According to SevenNet-0 (machine-learned potential), NaCuAl<sub>2</sub>O<sub>4</sub> (sodium copper aluminum oxide) in #166 (periodic 1/1 multilayer) has a volume of 9.7 Å³/atom.
At the GGA-PBEsol level, ordered InP<sub>0.8</sub>Sb<sub>0.2</sub> in #44 shows a volume of 27.0 Å³/atom.
At the r²SCAN level, Y<sub>2</sub>BiO<sub>2</sub> (yttrium bismuth oxide) in #139 shows a volume of 20.2 Å³/atom.
According to DFT-LDA, Ni<sub>3</sub>Sn<sub>4</sub> intermetallic in #12 (under 20 GPa pressure) has a volume of 15.0 Å³/atom. When Ni3Sn4 (C2/m) at ambient pressure is measured, the volume is 17.86 Å³/atom (diffraction).
According to revPBE0, SrCaBi<sub>2</sub>O<sub>6</sub> (strontium calcium bismuth oxide) in #146 ((10-10) in-plane biaxial strain of -2.25%) has a volume of 15.1 Å³/atom.
According to MACE-MPA-0 (machine-learned potential), SrMo2Si2C in P4/mmm has a volume of 16.8 Å³/atom.
According to r2SCAN+D3(BJ), MgO<sub>4</sub> (magnesium oxide) in #10 has a volume of 11.6 Å³/atom.
According to GGA-PBEsol, CdHgZn<sub>2</sub>Se<sub>4</sub> (cadmium mercury zinc selenide) in #111 has a volume of 25.2 Å³/atom.
At the GGA-PBEsol level, Hf<sub>4</sub>GaPbAs<sub>6</sub> (hafnium gallium lead arsenide) in #121 shows a volume of 19.2 Å³/atom.
At the r²SCAN level, ScTiMo<sub>4</sub> intermetallic in #216 shows a volume of 17.4 Å³/atom.
According to r²SCAN, InAl<sub>2</sub>NAs<sub>2</sub> in #156 has a volume of 20.1 Å³/atom.
According to r²SCAN, KNa<sub>3</sub>TiS<sub>4</sub> (potassium sodium titanium sulfide) in #215 has a volume of 31.8 Å³/atom.
According to BLYP, KAgZrF<sub>6</sub> (potassium silver zirconium fluoride) in #149 has a volume of 19.7 Å³/atom.
According to r2SCAN+SOC, Hg4ZnS2Se3 in Imm2 has a volume of 26.3 Å³/atom.
At the r2SCAN+D3(BJ) level, Sc<sub>2</sub>H<sub>2</sub>ClBr<sub>3</sub> in #156 shows a volume of 18.6 Å³/atom.
At the HSE12 level, TiNb<sub>4</sub> intermetallic in #166 shows a volume of 17.7 Å³/atom.
At the r2SCAN+D3(BJ)-ATM level, V2W3 in R-3m shows a volume of 14.7 Å³/atom.
According to PBEsol+U, layered LiCoO2 in R-3m (+1.2% uniaxial strain along [1-100]) has a volume of 7.9 Å³/atom. Measurements on unstrained LiCoO2 (R-3m) find a volume of 8.04 Å³/atom (298 K, diffraction).
According to GGA-PBEsol, Pb<sub>2</sub>TaO<sub>4</sub> (lead tantalum oxide) in #139 (under 2 GPa pressure) has a volume of 14.8 Å³/atom.
At the vdW-DF-cx level, MgScPdNi intermetallic in #216 shows a volume of 15.7 Å³/atom.
According to SCAN+rVV10, ZrVRu2 in P4/mmm has a volume of 15.1 Å³/atom.
At the HISS level, T′-phase La<sub>2</sub>CuO<sub>4</sub> ((110) in-plane biaxial strain of +2%) shows a volume of 14.7 Å³/atom. Measurements on unstrained La2CuO4 (Cmce) find a volume of 13.63 Å³/atom (diffraction).
At the GGA-PBEsol level, Pb<sub>2</sub>Cd<sub>2</sub>S<sub>3</sub>Se in #166 shows a volume of 23.2 Å³/atom.
According to OFR2, NiCuGa intermetallic in #38 has a volume of 13.8 Å³/atom.
According to r²SCAN, TiRu3B in Pm-3m has a volume of 13.1 Å³/atom.
At the DFT-LDA level, GaAl<sub>2</sub>N<sub>3</sub> (gallium aluminum nitride) in #164 shows a volume of 8.5 Å³/atom.
According to MS0, InAl4N5 in R3m has a volume of 11.4 Å³/atom.
According to GGA-PBEsol, Ga5PBi2Sb2 in R3m has a volume of 28.0 Å³/atom.
At the r2SCAN+D3(BJ) level, MgSnS<sub>3</sub> (magnesium tin sulfide) in #148 shows a volume of 20.8 Å³/atom.
At the HSE12s level, NiAs-type AlP in P63/mmc (at 2 GPa) shows a volume of 15.6 Å³/atom.
According to GGA-PBEsol, CaAuP in P63/mmc has a volume of 20.2 Å³/atom. Measurements on it find a volume of 20.47 Å³/atom (diffraction).
At the PET-MAD-S 1.6 (machine-learned potential) level, LiCdAs (lithium cadmium arsenide) in #186 shows a volume of 20.6 Å³/atom.